DFT results

Mn6InZnN2 (space group P4/mmm, #123) was studied in SevenNet-0 (machine-learned potential) (remark: without LO-TO splitting), where its top zone-centre optical mode equals 491 cm-1.
Within DFT (PBE), VNbS4 (space group Pmma, #51) is found to have a density of 2.699 g cm⁻³, a mean NN distance of 2.268 Å, an a-axis lattice constant of 7.901 Å, a b-axis length of 4.865 Å, a length of lattice vector c of 8.708 Å and a mean first-shell distance at the S site of 2.335 Å.
Al5BN3P3 (space group Cm, #8) (at 3 GPa) was studied in DFT (PBEsol), where its mean atomic volume equals 13.5 Å³ per atom.
Within DFT (LDA), LaLuSc2O6 (space group P-3m1, #164) is found to have an E_f of -3.79 eV atom⁻¹.
Within DFT (PBEsol), Ti3Ta3C4Si2 (space group P3m1) (+4.5% biaxial strain in the (10-10) plane, other dimensions held) is found to have a mean NN distance of 2.262 Å, a shortest Ta–X distance (X in the first shell) of 2.168 Å and a largest Ta–ligand distance in the first coordination shell of 2.278 Å.
PbHfO3 (space group R3m, #160) was studied in WC, where its calculated electronic band gap equals 2.79 eV. In experiments on PbHfO3 (perovskite, Pbam), the band gap is 3.4 eV (optical measurement).
Within DFT (PBE), GeSi3 (space group P21/m) (at 1.5 GPa) (remark: without LO-TO splitting) is found to have a top zone-centre optical mode of 496 cm-1. Measurements on Si0.75Ge0.25 (diamond-type random alloy, Fd-3m) find a highest zone-centre phonon of 502 cm⁻¹ (film, 300 K, Raman scattering).
Within DFT (PBE), Ta5WC6 (space group Cmmm, #65) (-0.5% uniaxial strain along [001]) is found to have an a-axis lattice constant of 4.458 Å, a b-axis length of 13.40 Å, a length of lattice vector c of 4.435 Å, a density of 14.55 g cm⁻³, a mean NN distance of 2.216 Å and a shortest W–X distance (X in the first shell) of 2.217 Å.